First-principles data

Formula  Space group  Case  Theory  Remark  Result  measured
RbKS3  Cmc21  -  rSCAN  -  theoretical minimum direct energy gap 1.680 eV  -
Sn3Ge5Se7Te  Pm  -  PBE0@PBE  -  theoretical minimum direct energy gap 1.707 eV  -
3R graphite (carbon)  -  -  vdW-DF-cx  without LO-TO splitting  highest optical phonon frequency at Γ 1583 cm⁻¹  C (diamond, Fd-3m): highest zone-centre phonon = 1332 cm⁻¹ (single crystal, Raman)
AuMnAs  P4/nmm  -  PBE  not the ground state  ΔH_f 0.09 eV/atom  -
BaTiNi2Sb2  R3m  +2% uniaxial strain along [0001], other dimensions held  PBEsol  -  average nearest-neighbour interatomic distance 2.567 Å; distance from nickel to the closest atom in its first coordination shell 2.268 Å; d_max from Ni to its first coordination shell 2.612 Å  -
Ga3AsSb2  I-4m2  +4.5% biaxial strain in the (001) plane  r2SCAN  doubtful: so small a gap may close between the k-points  theoretical E_g 0.04 eV  -
InB5N4P2  P3m1  on the lattice of GaB5N4P2  PBE+D3(BJ)  -  average nearest-neighbour interatomic distance 1.800 Å; mean bond length between the In site and its 3 nearest neighbours 2.861 Å  -
GeSiO4  Cmmm  +2.4% biaxial strain in the (001) plane  rigid-ion Morse (force field)  -  strain energy E_s 13.50 meV atom⁻¹; average of the two in-plane principal stresses (tension taken as positive) 9.474 GPa  -
PbGe2C  P-6m2  -  PET-OMAD-S (machine-learned potential)  -  single-crystal elastic constant C44 28.46 GPa  -
Sn3CO8  C2  -  r2SCAN  -  average electron effective mass 0.34 m_0  -
Mo2Se3Te  P3m1  +1% biaxial strain in the (0001) plane, other dimensions held  PBE+D3(BJ)  -  theoretical E_g 0.57 eV  Mo2Se3Te (alloy, P63/mmc): optical gap = 1.42 eV (1 layer, photoluminescence peak)
breathing pyrochlore CuGaCr4S8  -  +2% uniaxial strain along [111]  PBE  -  average volume per atom 17.9 Å³ per atom  -
WMo3S6Se2  Cm  at 3 GPa  GFN1-xTB (tight binding)  doubtful: it relaxed to a cell whose proportions differ from the given one's by over 8%  theoretical minimum direct energy gap 1.466 eV  -
HfWO5  Pm  -  PET-OMAD-S (machine-learned potential)  -  average volume per atom 13.6 Å³ per atom  -
ZrTaCN  P4/mmm  +1.6% uniaxial strain along [001]  WC  -  electronic DOS in a window of about ±0.2 eV centered on the Fermi energy 0.343 states/eV per atom; average v_F 8.369 10⁵ m/s  -
TiGe2O6  C222  at 5 GPa  PBEsol  -  average volume per atom 16.7 Å³ per atom  -
MoGeSi  P4/mmm  -0.75% biaxial strain in the (001) plane  WC  -  electronic DOS in a window of about ±0.2 eV centered on the Fermi energy 0.157 states/eV per atom  -
SiSn  P63mc  -  GFN1-xTB (tight binding)  without LO-TO splitting  highest optical phonon frequency at Γ 361 cm⁻¹  -
SnGeSi2O8  Immm  -  PBEsol  -  average electron effective mass 0.30 m_0  -
LiC  Immm  +1% biaxial strain in the (010) plane  GW (G₀W₀@PBE)  -  theoretical E_g 5.42 eV  -
AgMg  R-3m  -  MACE-MPA-0 (machine-learned potential)  without LO-TO splitting  highest optical phonon frequency at Γ 214 cm⁻¹  -
D023 hafnium trialuminide  I4/mmm  -1% uniaxial strain along [001]  PBEsol  -  electronic DOS in a window of about ±0.2 eV centered on the Fermi energy 0.288 states/eV per atom; strain energy E_s 1.096 meV atom⁻¹; stress along the uniaxial loading direction (positive for tension) -1.946 GPa  -
Pb3SeTe2  P-3m1  -  r2SCAN  -  theoretical minimum direct energy gap 0.962 eV  -
KLaO2  R-3m  -  PBE  -  ΔH_f -2.67 eV/atom  -